Q: What does r²SCAN give for wurtzite MgO (P63mc, hexagonal)?
A: The mean atomic volume is 11.7 Å^3/atom.
Measurements on MgO (Fm-3m) find a volume of 9.34 Å³/atom (296 K, diffraction).

Task: estimate the PET-OMat-S (machine-learned potential) result for tetragonal Nb2WZn (P4/mmm, tetragonal).
Answer: mean atomic volume 16.8 Å^3/atom